Calculated properties

BLYP run on hexagonal close-packed lanthanum, biaxially strained by -0.8% in the (0001) plane finished: volume = 39.9 Å³/atom [measured: unstrained La (Fm-3m): volume = 37.03 Å³/atom (diffraction)]
PBE run on tetragonal Nb2Se8I [#97] finished: volume = 28.3 Å³/atom
PBEsol run on rhombohedral Ba3Ag2 [#148], -1% uniaxial strain parallel to [11-20] finished: volume = 38.7 Å³/atom
SevenNet-l3i5 (machine-learned potential) run on tetragonal La2CoO4 [#139], biaxially strained by +2.4% in the (001) plane finished: volume = 14.2 Å³/atom [measured: unstrained La2CoO4 (Cmce): volume = 13.50 Å³/atom (diffraction)]
MACE-MPA-0 (machine-learned potential) run on tetragonal Sr2TiRuO6 [#87], biaxially strained by -0.8% in the (001) plane finished: volume = 12.4 Å³/atom
PBEsol run on orthorhombic Ta3CN2 [#38] finished: volume = 11.5 Å³/atom
SevenNet-0 (machine-learned potential) run on rhombohedral SrAl2PbO6 [#155] finished: volume = 11.0 Å³/atom
PBE run on LiSbTi2S6 [R3] finished: volume = 20.3 Å³/atom
CHGNet 0.3.0 (machine-learned potential) run on tetragonal Pb2SeS [#123], +2.4% uniaxial strain parallel to [001] finished: volume = 28.7 Å³/atom
rSCAN run on wurtzite indium arsenide finished: volume = 28.4 Å³/atom [measured: InAs (F-43m): volume = 27.79 Å³/atom (diffraction)]
PET-OMat-S (machine-learned potential) run on monoclinic zirconium dioxide [#14], biaxially strained by -1.5% in the (010) plane finished: volume = 11.8 Å³/atom [measured: unstrained ZrO2 (P21/c): volume = 11.74 Å³/atom (diffraction)]
CHGNet 0.3.0 (machine-learned potential) run on orthorhombic SrAl2ZrO6 [#44], under 6 GPa finished: volume = 10.3 Å³/atom